PBE predicts that a SnNiAs<sub>2</sub>(11-20) slab (R3m) (film 8.0 angstroms in thickness) has a mean nearest-neighbour distance of 2.457 Å, a film thickness measured between the outermost atomic centers of 5.846 Å and a minimum atomic pair distance r<sub>min</sub> of 2.304 Å.
RPBE gives YCI (C2/m) a theoretical energy band gap of 0.00 eV. Experiment gives YCI (C2/m) a band gap of 0 eV (a metal, no gap).
PBE gives an ordered Si<sub>0.5</sub>Ge<sub>0.25</sub>Sn<sub>0.25</sub>(11-20) slab (P3m1) (H-terminated 8.2 Å slab) an EA of 3.38 eV.
PBE+D3 gives a nanosheet of SnCdS<sub>3</sub> (R3m) (3 layers thick) a density of states within about 0.2 eV of the Fermi energy of 0.262 states/eV per atom.
r²SCAN predicts that beta-Ge3N4 (P63/m) has an a of 8.051 Å and a c lattice constant of 3.083 Å. Experimentally, it has a = 8.038, c = 3.074 Å (powder).
PBEsol gives MgCaGe<sub>2</sub>Si<sub>2</sub> (R3m) a cell volume per atom of 21.0 Å3/atom.
PBEsol gives the neutral B<sub>i</sub> defect in AlB2-type niobium diboride (24-atom host supercell, Nb-rich regime) an energy of formation of 7.33 eV.
PBE predicts that the Co<sub>Pd</sub> defect in PdPt<sub>3</sub>Si<sub>4</sub> (Pm) (1-in-4 replacement) has a density of states within about 0.4 eV of the Fermi energy of 0.271 states/eV per atom.
r²SCAN+D3(BJ) gives TiWS<sub>4</sub> (Imma) a density of states within about 0.4 eV of the Fermi energy of 0.464 states/eV per atom.
PBEsol gives TiWO<sub>4</sub> (Pmn2<sub>1</sub>) a cell volume per atom of 10.8 Å3/atom.
r²SCAN gives ordered Al<sub>0.75</sub>Ga<sub>0.25</sub>P<sub>0.75</sub>As<sub>0.25</sub> (Cm) (remark: doubtful: it includes the strain energy of another functional's geometry) a ΔH<sub>f</sub> of -0.66 eV per atom.
PBEsol predicts that LiInO (P4/mmm) (remark: doubtful: it includes the strain energy of another functional's geometry) has a ΔH<sub>f</sub> of -1.17 eV per atom.
PET-MAD-S 1.6 (machine-learned potential) predicts that Hf3ZrN4 (Imm2) has a K<sub>0</sub> of 216 GPa.
PBE gives a neutral Sc vacancy in a sheet of Sc2SeTe2 (35-atom cell) (remark: doubtful: the moment doesn't fit the electron count, so bands are partly filled on this k-mesh) a theoretical occupied-unoccupied gap of 0.000 eV.
PBEsol gives Co<sub>2</sub>Fe (P-3m1) an a of 2.466 Å, a c lattice constant of 6.074 Å, a mass density of 9.020 g cm⁻³, a mean nearest-neighbour distance of 2.443 Å and a minimum atomic pair distance r<sub>min</sub> of 2.432 Å.
revPBE gives the O<sub>N</sub> defect (next to 3 Mo and 3 W) in ordered W<sub>0.25</sub>Mo<sub>0.75</sub>N (P-6m2) (25% O substitution) a density of states within about 0.4 eV of the Fermi energy of 0.476 states/eV per atom.
WC+SOC predicts that a nanosheet of Cd<sub>2</sub>MgCl<sub>6</sub> (P-31m) (3 layers thick) has a theoretical energy band gap of 3.80 eV.
LDA gives a trigonal tellurium(10-11) slab (P3<sub>2</sub>21) (film 5.3 angstroms in thickness) a mean nearest-neighbour distance of 2.771 Å, a film thickness measured between the outermost atomic centers of 3.693 Å and a minimum atomic pair distance r<sub>min</sub> of 2.704 Å.
PBE gives a neutral Ge vacancy (site 2 of 6) in Ge6Si (C2/m) (42-atom cell) (remark: doubtful: the moment doesn't fit the electron count, so bands are partly filled on this k-mesh) a total spin magnetic moment of the cell of 0.510 Bohr magnetons and a maximum site-projected spin moment of 0.069 Bohr magnetons.
revPBE gives the (11-20) surface of Li4NCl (R-3m) (3.6 Å film) an EA of 1.19 eV.
mBJ gives the neutral V<sub>O</sub> defect (site 1 of 4) in ordered Ge<sub>0.5</sub>Si<sub>0.5</sub>O<sub>2</sub> (Pc) (periodic cell with 24 atoms) a theoretical largest energy gap near the Fermi level of 6.166 eV and a theoretical occupied-unoccupied gap of 6.166 eV.
PBE gives the Al<sub>Ga</sub> defect (site 3 of 3) in Ga<sub>3</sub>ScMg<sub>2</sub>O<sub>8</sub> (Cm) (1-in-6 replacement) an energy of substitution of -3.00 eV.
PBE gives ReP<sub>3</sub> (Pnma) a cell volume per atom of 15.7 Å3/atom.
PBE predicts that a B-phase vanadium dioxide(001) slab (film 12.3 angstroms in thickness) has a magnetic moment per atom of 0.33 μ_B/atom.
HSEsol predicts that the (110) surface of ZnTe (F-43m) (13.1 Å film) has a theoretical direct gap E<sub>g</sub>,dir of 2.348 eV. Experiment gives bulk ZnTe (sphalerite, F-43m) a band gap of 2.25 eV (at Γ).
r²SCAN predicts that the Se<sub>P</sub> defect (site 3 of 3) in In<sub>3</sub>P<sub>2</sub>As (Pmm2) (1-in-8 replacement) has an a of 4.240 Å, a length of lattice vector b of 12.87 Å, a c lattice constant of 5.999 Å, an average distance from the dopant site to its 4 nearest neighbors of 2.740 Å and a volume change per atom of 2.458 %.
PBEsol predicts that FeLaSi (P4/nmm) has an a of 4.046 Å, a c lattice constant of 7.023 Å, a mass density of 6.438 g cm⁻³, a mean nearest-neighbour distance of 2.530 Å and a minimum atomic pair distance r<sub>min</sub> of 2.303 Å. Experiment gives it a = 4.11, c = 7.16 Å (tetragonal layered 111-type, powder X-ray diffraction).
PBE gives a neutral C vacancy (site 1 of 3) in SnSi4C5 (I-4m2) (50-atom cell) a total spin magnetic moment of the cell of 2 Bohr magnetons and a maximum site-projected spin moment of 0.115 Bohr magnetons.
PBEsol gives Si<sub>2</sub>GeC (P-4m2) a K<sub>0</sub> of 123 GPa.
HSE06@PBE predicts that the (111) surface of fluorite CdF2 (Fm-3m) (9.5 Å film) has a theoretical energy band gap of 5.09 eV. In the lab, bulk CdF2 (cubic fluorite, Fm-3m) shows a band gap of 8.0 eV.
PET-OMat-S (machine-learned potential) predicts that Li<sub>4</sub>AsP<sub>3</sub>Se<sub>8</sub> (Cm) has a K<sub>0</sub> of 18 GPa.
r²SCAN gives the (010) surface of InGaSb2 (Cm) (11.4 Å film) (remark: doubtful) a density of states within about 0.2 eV of the Fermi energy of 0.373 states/eV per atom.